DFT results

We ran HSE06 on Ba5Ta4O15 [P-3m1] and found that its formation energy from the elements is -3.12 eV atom⁻¹.
We ran BEEF-vdW, with its ensemble's spread on monoclinic molybdenum dioxide [P2_1/c, monoclinic] and found that its formation energy from the elements is -1.76 eV atom⁻¹. Experimentally, MoO2 (P21/c) has a formation enthalpy of -590 kJ/mol (monoclinic, 298 K).
We ran HSE06 on orthorhombic HgGdCsSe3 [Cmcm, orthorhombic] and found that its formation energy from the elements is -1.41 eV atom⁻¹.
When beta-beryllium iodide is calculated with AM05 (remark: it relaxed far from the starting structure), the formation energy from the elements is -0.54 eV atom⁻¹. As measured, BeI2 (phase not stated) has a formation enthalpy of -192.5 kJ/mol (298.15 K).
We ran MS2 on alpha-Mg3Bi2 [P-3m1] and found that its formation energy from the elements is -0.22 eV atom⁻¹. When Mg3Bi2 (P-3m1) is measured, the formation enthalpy is -132 kJ/mol (298 K, Knudsen effusion mass spectrometry).
When eulytite (bismuth orthosilicate) is calculated with r2SCAN, corrected for spin-orbit coupling, the formation energy from the elements is -2.07 eV atom⁻¹.
We ran HSE06+D3 on NbNi3 [Pmmn] and found that its formation energy from the elements is -0.27 eV atom⁻¹. As measured, it has a formation enthalpy of -130 kJ/mol, or -0.33 eV per atom (give or take 0.049, by calorimetry).
We ran r2SCAN-L on orthorhombic Bi3CsSe5 [Pnma, orthorhombic] and found that its formation energy from the elements is -0.67 eV atom⁻¹.
When Heusler GaVMn2 is calculated with vdW-DF2, the formation energy from the elements is -0.12 eV atom⁻¹.
We ran BEEF-vdW on tetragonal PtS (platinum monosulfide) [P4_2/mmc, tetragonal] and found that its formation energy from the elements is -0.41 eV atom⁻¹. Measurements on it find a formation enthalpy of -81.6 kJ/mol (cooperite).
We ran vdW-DF2 on wadeite-type potassium tetrasilicate and found that its formation energy from the elements is -2.77 eV atom⁻¹. In experiments on K2Si4O9 (phase not stated), the formation enthalpy is -1035 kcal/mol (298 K, crystalline, from the elements).
We ran PBE+D3 on antifluorite dipotassium oxide [Fm-3m, cubic] and found that its formation energy from the elements is -1.15 eV atom⁻¹. When it is measured, the formation enthalpy is -363 kJ/mol (cubic).
We ran HSE06+D3 on NbFeSb [F-43m] and found that its formation energy from the elements is -0.12 eV atom⁻¹.
When CaZn2N2 [P-3m1] is calculated with PBEsol, the formation energy from the elements is -0.50 eV atom⁻¹.
When ilmenite ferrous titanate is calculated with BEEF-vdW, with its ensemble's spread, the formation energy from the elements is -2.24 eV atom⁻¹. Experiment gives FeTiO3 (R-3) a formation enthalpy of -1239 kJ/mol (ilmenite, 298 K).
When monoclinic Bi7O5F11 [C2, monoclinic] is calculated with r2SCAN+rVV10, the formation energy from the elements is -2.25 eV atom⁻¹.